Computed values

According to PBE+D3(BJ), NbS8VW2 in Pmm2 (-1% uniaxial strain along [100]) has a lattice parameter a of 3.156 Å, a length of lattice vector b of 11.95 Å, a lattice parameter c of 5.531 Å, a density of 6.114 g cm⁻³, a mean NN distance of 2.390 Å and a shortest V–X distance (X in the first shell) of 2.357 Å.

At the PET-OMat-S (machine-learned potential) level, CrCoO3 in R3c (remark: not the ground state) shows a minimum optical phonon frequency ω_min at the Γ point (imaginary modes negative) of 239.7 1/cm.

At the GFN1-xTB (tight binding) level, Ge5C7 in Cm (-2.25% biaxial strain in the (010) plane) shows a density of states within about 0.4 eV of the Fermi energy of 0.138 states/eV per atom.

At the WC level, ordered Mg0.25Cd0.25Zn0.5Te in Cm (+1.5% biaxial strain in the (001) plane) shows a calculated energy band gap of 1.04 eV.

At the r²SCAN level, C15 CaPd2 in Fd-3m (at 3 GPa) (remark: without LO-TO splitting) shows a highest Γ-point phonon frequency of 266 1/cm.

Experimentally, Cl6Na3Y (P21/c) has a volume of 25.23 Å³/atom (293 K, diffraction). At the PET-OMat-S (machine-learned potential) level, Cl6Na3Y in Fm-3m shows a cell volume per atom of 29.9 Å³/atom.

According to PBE, Ni3PdSi2 in P-3m1 has a ΔEf of -0.50 eV atom⁻¹.

Experimentally, unstrained NSc (Fm-3m) has a band gap of 0.9 eV. At the PBE level, cubic NSc (+2.4% uniaxial strain along [110]) shows a calculated energy band gap of 0.00 eV.

According to PBEsol, Br6CuK2Sb in Fm-3m has a cell volume per atom of 30.6 Å³/atom.

According to rSCAN, N8Si3Zr3 in R-3m has a density of states within about 0.4 eV of the Fermi energy of 0.049 states/eV per atom.

At the PET-MAD-S 1.6 (machine-learned potential) level, AgSi3Sr in I4mm shows a ΔEf of -0.18 eV atom⁻¹.

At the MS2 level, In2GaAlN4 in P3m1 (-0.5% biaxial strain in the (0001) plane) shows a hole effective mass mh* harmonically averaged over directions of 0.282 m₀.

At the PBE+U level, Gd2Fe7P4 in Pmn21 shows a net magnetization of 1.32 μB/atom.

At the PET-OMat-S (machine-learned potential) level, Ga2AlP3 in I-4m2 (at 4 GPa) shows a cell volume per atom of 19.9 Å³/atom.

At the LDA level, ordered Ga0.5Al0.5Sb in P-4m2 (+1% uniaxial strain along [110]) (remark: without LO-TO splitting) shows a highest Γ-point phonon frequency of 332 1/cm.

According to r²SCAN, beta-NiZn in Pm-3m (-1.2% uniaxial strain along [001]) (remark: without LO-TO splitting) has a highest Γ-point phonon frequency of 251 1/cm.